Calculated properties

r2SCAN+rVV10 predicts that RbZr4Cl5 [P2/c] has a V/N of 25.0 Å³/atom.
r2SCAN predicts that Ba3CaMgSi2N6 [P-1] has a V/N of 16.7 Å³/atom.
r2SCAN predicts that Cu24Al7Sb [Imm2] has a V/N of 12.3 Å³/atom.
HSE06 predicts that GdYSiO5 [P2_1/c] has a V/N of 12.7 Å³/atom.
r2SCAN gives Tl2Pb4La4Ti5O21 [P4/m] a V/N of 15.1 Å³/atom.
r2SCAN gives Mo3CP [Cmcm] a V/N of 12.8 Å³/atom.
r2SCAN predicts that Al7O9N [C2/m] has a V/N of 10.0 Å³/atom.
r2SCAN+rVV10 gives CsPt3In4Ga [P6/mmm] a V/N of 27.4 Å³/atom.
r2SCAN gives KSc8Hf4C9Cl6 [C2/m] a V/N of 16.9 Å³/atom.
r2SCAN+rVV10 gives CsKPtTe2Se [P-1] a V/N of 36.0 Å³/atom.
r2SCAN gives Pb2TiO4 [P4_2/mbc] a V/N of 16.2 Å³/atom.
r2SCAN gives MgWO4 [P-1] a V/N of 13.2 Å³/atom. In the lab, MgWO4 (P2/c) shows a volume of 10.98 Å³/atom (diffraction).